1. MoB3 (space group R-3m), +2.4% biaxial strain in the (0001) plane: r2SCAN meta-GGA length of lattice vector a 5.331 angstrom, lattice constant c 9.195 angstrom, ρ_calc 5.653 g/cm3, average distance from each atom to its closest neighbor 1.907 angstrom, minimum first-shell distance around B 1.762 angstrom, maximum first-shell bond length around boron 1.784 angstrom
2. Sn₂HfSe₆ (space group #12): r2SCAN+D3(BJ) length of lattice vector a 14.06 angstrom, lattice constant b 3.794 angstrom, lattice constant c 9.191 angstrom, ρ_calc 6.262 g/cm3, average distance from each atom to its closest neighbor 2.689 angstrom, conventional-cell β 105.8 °
3. YLaO₄ (space group #1), +3% biaxial strain in the (010) plane: r2SCAN meta-GGA length of lattice vector a 5.734 angstrom, lattice constant b 5.484 angstrom, lattice constant c 6.002 angstrom, ρ_calc 5.497 g/cm3, average distance from each atom to its closest neighbor 2.012 angstrom, minimum first-shell distance around Y 2.202 angstrom
4. rock-salt ZrC (space group Fm-3m), -2% uniaxial strain along [111]: r2SCAN meta-GGA length of lattice vector a 4.694 angstrom, ρ_calc 6.633 g/cm3, average distance from each atom to its closest neighbor 2.347 angstrom, minimum first-shell distance around C 2.347 angstrom, maximum first-shell bond length around carbon 2.347 angstrom, strain averaged over the two transverse directions 0.434 % [measured: unstrained ZrC (Fm-3m): a = 4.685 Å; unstrained ZrC (cubic, Fm-3m): density = 6.56 g/cm³ (theoretical)]
5. NiTaSi (space group #216), at 15 GPa: r2SCAN meta-GGA length of lattice vector a 5.509 angstrom, ρ_calc 10.63 g/cm3, average distance from each atom to its closest neighbor 2.386 angstrom, minimum first-shell distance around Ta 2.386 angstrom, maximum first-shell bond length around tantalum 2.386 angstrom, volumetric change -6.268 %
6. ordered Mg₀.₅Cd₀.₅S (space group #160), at 1.5 GPa: r2SCAN meta-GGA length of lattice vector a 4.048 angstrom, lattice constant c 19.81 angstrom, ρ_calc 3.559 g/cm3, average distance from each atom to its closest neighbor 2.451 angstrom, minimum first-shell distance around S 2.422 angstrom, maximum first-shell bond length around sulfur 2.527 angstrom
7. ordered Rb₀.₅Li₀.₅Cl (space group #129): HSE06 hybrid DFT length of lattice vector a 4.784 angstrom, lattice constant c 9.266 angstrom, ρ_calc 2.558 g/cm3, average distance from each atom to its closest neighbor 2.625 angstrom
8. cadmium silicon diphosphide (space group #122): r2SCAN meta-GGA length of lattice vector a 5.694 angstrom, lattice constant c 10.48 angstrom, ρ_calc 3.956 g/cm3, average distance from each atom to its closest neighbor 2.334 angstrom, minimum first-shell distance around P 2.256 angstrom, maximum first-shell bond length around phosphorus 2.567 angstrom [measured: a = 5.68, c = 10.44 Å, density = 4 g/cm³ (chalcopyrite)]
9. InSeF (space group C2/m): r2SCAN+D3(BJ) length of lattice vector a 12.17 angstrom, lattice constant b 3.853 angstrom, lattice constant c 5.942 angstrom, ρ_calc 5.526 g/cm3, average distance from each atom to its closest neighbor 2.289 angstrom, conventional-cell β 113.4 °
10. Ga₂Fe₂YC (space group #123), +3% biaxial strain in the (001) plane: r2SCAN meta-GGA length of lattice vector a 3.943 angstrom, lattice constant c 5.396 angstrom, ρ_calc 6.968 g/cm3, average distance from each atom to its closest neighbor 2.254 angstrom, minimum first-shell distance around C 1.972 angstrom, maximum first-shell bond length around carbon 1.972 angstrom
11. beta-elemental tin, -1% biaxial strain in the (110) plane: r2SCAN meta-GGA length of lattice vector a 5.857 angstrom, lattice constant c 3.174 angstrom, ρ_calc 7.243 g/cm3, average distance from each atom to its closest neighbor 3.034 angstrom, minimum first-shell distance around Sn 3.034 angstrom, maximum first-shell bond length around tin 3.174 angstrom [measured: unstrained Sn (tetragonal, I41/amd): a = 5.83, c = 3.18 Å (298 K); unstrained Sn (white, tetragonal, I41/amd): density = 7.31 g/cm³ (298 K)]
12. 6H-cadmium diiodide (space group #156): r2SCAN+D3(BJ) length of lattice vector a 4.255 angstrom, lattice constant c 20.77 angstrom, ρ_calc 5.600 g/cm3, average distance from each atom to its closest neighbor 2.998 angstrom [measured: CdI2 (α): density = 5.67 g/cm³]
13. carborundum (space group #12), -3.6% uniaxial strain along [100]: HSE06 hybrid DFT length of lattice vector a 9.741 angstrom, lattice constant b 3.091 angstrom, lattice constant c 5.609 angstrom, ρ_calc 3.188 g/cm3, average distance from each atom to its closest neighbor 1.727 angstrom, minimum first-shell distance around Si 1.877 angstrom [measured: unstrained SiC (hexagonal, P63mc): density = 3.16 g/cm³]
14. SnCdLi₂Te₃Se (space group #8): r2SCAN meta-GGA length of lattice vector a 8.793 angstrom, lattice constant b 8.952 angstrom, lattice constant c 7.670 angstrom, ρ_calc 4.712 g/cm3, average distance from each atom to its closest neighbor 2.637 angstrom, conventional-cell β 124.4 °
15. InGaAlAs3 (space group Cc): HSE06 hybrid DFT length of lattice vector a 7.124 angstrom, lattice constant b 12.35 angstrom, lattice constant c 7.121 angstrom, ρ_calc 4.903 g/cm3, average distance from each atom to its closest neighbor 2.484 angstrom, conventional-cell β 109.4 °
16. CdBeSeTe (space group #25), +0.5% biaxial strain in the (100) plane: HSE06 hybrid DFT length of lattice vector a 4.029 angstrom, lattice constant b 4.151 angstrom, lattice constant c 6.092 angstrom, ρ_calc 5.346 g/cm3, average distance from each atom to its closest neighbor 2.446 angstrom, minimum first-shell distance around Te 2.467 angstrom
17. BiAuCa₂ (space group #71): r2SCAN meta-GGA length of lattice vector a 5.356 angstrom, lattice constant b 5.357 angstrom, lattice constant c 7.575 angstrom, ρ_calc 7.427 g/cm3, average distance from each atom to its closest neighbor 3.280 angstrom, average bond length from Au to its 8 closest atoms 3.280 angstrom
18. RuHCl₆ (space group #12), at 2 GPa: r2SCAN+rVV10 length of lattice vector a 5.911 angstrom, lattice constant b 10.03 angstrom, lattice constant c 5.876 angstrom, ρ_calc 3.258 g/cm3, average distance from each atom to its closest neighbor 1.995 angstrom, mean Ru-site bond distance (CN = 6) 2.295 angstrom
19. VHfS₂Se₂ (space group #10): r2SCAN+D3(BJ) length of lattice vector a 5.988 angstrom, lattice constant b 3.517 angstrom, lattice constant c 6.088 angstrom, ρ_calc 5.849 g/cm3, average distance from each atom to its closest neighbor 2.473 angstrom, average bond length from V to its 6 closest atoms 2.455 angstrom
20. InZnTiHf (space group #99): r2SCAN meta-GGA length of lattice vector a 2.983 angstrom, lattice constant c 8.233 angstrom, ρ_calc 9.214 g/cm3, average distance from each atom to its closest neighbor 2.841 angstrom
21. VBaO₂H (space group #123): r2SCAN meta-GGA length of lattice vector a 4.005 angstrom, lattice constant c 3.895 angstrom, ρ_calc 5.882 g/cm3, average distance from each atom to its closest neighbor 2.139 angstrom
22. Mg2HgZn2Se5 (space group I-4m2), at 2 GPa: r2SCAN meta-GGA length of lattice vector a 4.096 angstrom, lattice constant c 29.29 angstrom, ρ_calc 5.235 g/cm3, average distance from each atom to its closest neighbor 2.491 angstrom, minimum first-shell distance around Hg 2.632 angstrom, maximum first-shell bond length around mercury 2.632 angstrom
23. SnAg₅ (space group #5): r2SCAN meta-GGA length of lattice vector a 8.908 angstrom, lattice constant b 5.105 angstrom, lattice constant c 5.683 angstrom, ρ_calc 9.984 g/cm3, average distance from each atom to its closest neighbor 2.931 angstrom, conventional-cell β 122.1 °
24. SnSi₄C (space group #44): r2SCAN meta-GGA length of lattice vector a 3.667 angstrom, lattice constant b 3.780 angstrom, lattice constant c 16.05 angstrom, ρ_calc 3.629 g/cm3, average distance from each atom to its closest neighbor 2.221 angstrom, minimum first-shell distance around Sn 2.261 angstrom
25. titanium(II) telluride (space group #62): DFT (PBEsol) length of lattice vector a 6.728 angstrom, lattice constant b 3.678 angstrom, lattice constant c 6.659 angstrom, ρ_calc 7.073 g/cm3, average distance from each atom to its closest neighbor 2.681 angstrom
26. NiAu4 (space group I4/m): r2SCAN meta-GGA length of lattice vector a 6.396 angstrom, lattice constant c 3.948 angstrom, ρ_calc 17.41 g/cm3, average distance from each atom to its closest neighbor 2.796 angstrom, average bond length from Ni to its 12 closest atoms 2.824 angstrom
27. BaBS3 (space group P1): DFT (PBEsol) length of lattice vector a 4.352 angstrom, lattice constant b 6.578 angstrom, lattice constant c 9.302 angstrom, ρ_calc 3.310 g/cm3, average distance from each atom to its closest neighbor 2.084 angstrom
28. ordered In₀.₅Al₀.₅Se (space group #2): DFT (PBEsol) length of lattice vector a 6.142 angstrom, lattice constant b 6.292 angstrom, lattice constant c 6.855 angstrom, ρ_calc 4.813 g/cm3, average distance from each atom to its closest neighbor 2.563 angstrom, average bond length from Al to its 4 closest atoms 2.411 angstrom
29. Ga2Al2N3P (space group P3m1): r2SCAN meta-GGA length of lattice vector a 3.297 angstrom, lattice constant c 10.85 angstrom, ρ_calc 4.332 g/cm3, average distance from each atom to its closest neighbor 1.963 angstrom, minimum first-shell distance around Ga 1.966 angstrom, maximum first-shell bond length around gallium 2.197 angstrom
30. RhKTe₂ (space group #164): r2SCAN meta-GGA length of lattice vector a 4.100 angstrom, lattice constant c 7.766 angstrom, ρ_calc 5.834 g/cm3, average distance from each atom to its closest neighbor 2.901 angstrom
31. ScGaAlN3 (space group I4mm), +1.6% uniaxial strain along [001]: r2SCAN meta-GGA length of lattice vector a 3.041 angstrom, lattice constant c 12.85 angstrom, ρ_calc 5.134 g/cm3, average distance from each atom to its closest neighbor 2.046 angstrom, minimum first-shell distance around Ga 2.009 angstrom, maximum first-shell bond length around gallium 2.297 angstrom
32. dinickel boride (space group #140), at 6 GPa: r2SCAN meta-GGA length of lattice vector a 4.897 angstrom, lattice constant c 4.178 angstrom, ρ_calc 8.497 g/cm3, average distance from each atom to its closest neighbor 2.096 angstrom, minimum first-shell distance around Ni 2.100 angstrom, maximum first-shell bond length around nickel 2.662 angstrom [measured: Ni2B (CuAl2 type, I4/mcm) at ambient pressure: a = 4.993, c = 4.249 Å; Ni2B (I4/mcm) at ambient pressure: density = 8.03 g/cm³ (X-ray)]